First-principles data

Calculations on ThOS in P4/nmm with DFT-r2SCAN yield an energy of formation of -3.36 eV/atom. With MS2, we obtain for Ba6Al4(B6O13)(B6O14)(BO3)2 in P-1 an energy of formation of -2.82 eV/atom. Calculations on Ta5Ge3 in I4/mcm with BLYP yield an energy of formation of -0.18 eV/atom. Calculations on wolframite-type MgWO4 with r²SCAN+D4 yield an energy of formation of -2.70 eV/atom. Experimentally, it has a formation enthalpy of -345.2 kcal/mol, or -2.495 eV/atom (298 K). With revPBE+D3, we obtain for AlN an energy of formation of -1.42 eV/atom. Measurements on it find a formation enthalpy of -318 kJ/mol (hexagonal, 298 K). Calculations on corundum-type Mg4Ta2O9 in P-3c1 with r²SCANh yield an energy of formation of -3.11 eV/atom. With B3LYP, we obtain for CsLu7Se11 in Cmce an energy of formation of -2.09 eV/atom. With B3LYP, we obtain for pyrite-type OsS2 in Pa-3 an energy of formation of -0.43 eV/atom. In experiments on it, the formation enthalpy is -146.9 kJ/mol (298 K).